1. orthorhombic In5Sn (Cmmm): r2SCAN net magnetization 0.00 μ_B/atom
2. rhombohedral ZnCN2 (zinc cyanamide) (R-3m): r2SCAN V/N 10.6 Å3/atom; vs measured: ZnCN2 (I-42d): volume = 13.16 Å³/atom (293 K, diffraction)
3. monoclinic Cu16In7HfO32 (C2): r2SCAN+U formation enthalpy -1.24 eV atom⁻¹
4. PbFCl-type strontium fluoride chloride: r2SCAN density ρ 3.97 g/cm3, energy above the convex hull of competing phases -57 meV/atom, energy of cohesion 4.93 eV atom⁻¹
5. XA-type Fe2CoSi, (110) surface: RPBE adsorption energy of intact N2 (RPBE) -0.37 eV
6. orthorhombic Mg5MnRh6 (Cmmm): r2SCAN V/N 14.5 Å3/atom
7. Co16PtSi15 (Fm-3m): r2SCAN shear modulus G 49 GPa, Young's modulus 138 GPa
8. Cs24Cr7O25(SeO3) (P1): HSE06 density ρ 4.65 g/cm3, energy above the convex hull of competing phases 59 meV/atom